Calculated properties

With DFT (PBE), we obtain for ordered TaSi0.5Ge0.5 (Imm2) a unit-cell edge length a of 3.237 Å, a unit-cell parameter b of 8.052 Å and a cell parameter along the c axis of 5.092 Å.
Calculations on Li4Cl3F (Pm-3m) with DFT (PBEsol) yield a V/N of 15 Å3/atom.
Calculations on Cr3Si-type OsMo3 with DFT (r2SCAN) yield a N(E) within ~0.4 eV of E_F of 0.919 states/eV per atom.
Calculations on an ultrathin sheet of ordered Hf0.75Ti0.25S2 (P-3m1) (1 layer) with hybrid DFT (HSE06) yield a calculated E_g (direct) of 1.513 eV.
Calculations on ZnMgNa4Si2O8 (P1) with DFT (PBE) yield an E_mix (ref. Na2MgSiO4 and Na2ZnSiO4, both Pc) of -0.156 meV atom⁻¹.
With HSEsol, we obtain for Ga3In3P5As (P3m1) a calculated widest DOS gap near the Fermi level E_F of 0.794 eV and a calculated occupied-unoccupied gap of 0.794 eV.
Calculations on the (111) facet of Fe3Ge (Pm-3m) (6.3 Å film) with DFT-LDA yield a highest spin magnetic moment among all atomic sites of 2.467 μB.
Calculations on a neutral Ge antisite on the Sn site (Ge_Sn) in ordered Sn0.25Ge0.75S (Pm) (32-atom cell) with HSE06@PBE yield a calculated widest DOS gap near the Fermi level E_F of 1.571 eV and a calculated occupied-unoccupied gap of 1.571 eV. As measured, Sn0.25Ge0.75S (Pnma) has a band gap of 1.4 eV (nanostructure, diffuse reflectance).
Calculations on Sc4CdZnO8 (R3m) with DFT (PBE) (remark: doubtful: it includes the strain energy of another functional's geometry) yield a ΔH_f of -2.8 eV/atom.
With PBE+D3(BJ), we obtain for a neutral Zr antisite on the Hf site (Zr_Hf) (site 1 of 2) in ZrHf2S3Se3 (P3m1) (36-atom cell) a calculated widest DOS gap near the Fermi level E_F of 0.431 eV and a calculated occupied-unoccupied gap of 0.431 eV.
Calculations on TiTaO4 (Pmn21) with SevenNet-l3i5 (machine-learned potential) yield a V/N of 12 Å3/atom.
Calculations on Sb substituting for Si (site 2 of 5) in GeSi5 (C2/m) (1 in 30) with DFT (PBEsol) (remark: doubtful) yield a substitutional energy of 0.8 eV.
Calculations on the (100) facet of antiferrodistortive TiSrO3 (11.0 Å film) with DFT (PBEsol) yield a surface formation energy of 1.1 J m⁻².
Calculations on the (100) surface of α-CdSO4 (Pmn21) (9.9 Å film) with PBE+D3 yield an ionization energy of 7.4 eV.
Calculations on PtIrSi2 (Pmn21) with DFT (r2SCAN) yield a V/N of 15 Å3/atom.
With SevenNet-l3i5 (machine-learned potential), we obtain for the (110) surface of zinc-blende SiGe (F-43m) (6.0 Å film, hydrogen-capped) an E_surf with the bulk solid and H2 molecules as reference states of 0.279 J m⁻².
With WC, we obtain for Ag3Ca3P2As (P-62m) a ΔH_f of -0.9 eV/atom.
With DFT (r2SCAN), we obtain for Ga2AlTiO6 (R3) (remark: doubtful) a N(E) within ~0.4 eV of E_F of 0.271 states/eV per atom and a degree of spin polarisation around E_F of 99.43 %.
Calculations on Sb substituting for As (site 1 of 2) in Sn4As3 (R-3m) (1 in 12) with DFT (r2SCAN) yield a substitutional energy of 0.3 eV.
With PBEsol+D3, we obtain for a neutral vacant Cl site (Va_Cl) in CaFCl (P4/nmm) (under +0.75% of biaxial strain in the (001) plane, 24-atom cell, from the pure elements) (remark: doubtful: it includes the strain energy of another functional's geometry) a defect formation enthalpy ΔH_f of 5.0 eV.
With DFT (PBEsol), we obtain for the (11-20) surface of Li4MgHg2Ge (R3m) (9.1 Å film) a work function Φ of 3.7 eV.
With WC, we obtain for a neutral vacant N site (Va_N) (site 9 of 16) in Si2GeN4 (P1) (28-atom cell, from the pure elements) (remark: doubtful: it includes the strain energy of another functional's geometry) a defect formation enthalpy ΔH_f of 4.2 eV.
Calculations on the (110) surface of antifluorite Li2Se (Fm-3m) (12.8 Å film) with HSE06@PBE yield a CBM depth below vacuum of 1.8 eV.
Calculations on the (110) facet of CsCl-type CsH (5.4 Å film) with PBE+D3(BJ) yield a CBM depth below vacuum of 0.7 eV.